Within DFT (LDA), hexagonal AlSb (aluminum antimonide) in No. 194 (remark: doubtful: it includes the strain energy of another functional's geometry) is found to have a ΔE$_{f}$ of 0.00 eV atom⁻¹. In the lab, AlSb (F-43m) shows a formation enthalpy of -50.4 kJ/mol. Within PET-MAD-S 1.6 (machine-learned potential), trigonal ordered Sr$_{2}$Ag$_{2}$As$_{0.5}$P$_{0.5}$Bi in No. 156 ((2,2) superlattice) is found to have a ΔE$_{f}$ of -0.77 eV atom⁻¹. orthorhombic Al$_{4}$Ru$_{6}$WTi in No. 51 ((2,2) superlattice) was studied in DFT-r2SCAN, where its ΔE$_{f}$ equals -0.69 eV atom⁻¹. Within DFT-HSE06, monoclinic ordered CuCNSe$_{0.5}$S$_{0.5}$ in No. 6 ((1,1) superlattice) is found to have a ΔE$_{f}$ of 0.16 eV atom⁻¹. orthorhombic TiBrClI$_{2}$ in No. 65 ((2,2) superlattice) was studied in r2SCAN+D3(BJ), where its ΔE$_{f}$ equals -1.36 eV atom⁻¹. Within DFT-PBEsol, GdH3 in P63/mmc is found to have a ΔE$_{f}$ of -0.66 eV atom⁻¹. Mo2Fe3Co2Ni3 in Pc (2 + 2 superlattice) was studied in DFT-PBEsol, where its ΔE$_{f}$ equals 0.01 eV atom⁻¹. Within DFT (LDA), AuAlZn in P4/mmm (2 + 2 superlattice) (remark: doubtful: it includes the strain energy of another functional's geometry) is found to have a ΔE$_{f}$ of -0.18 eV atom⁻¹.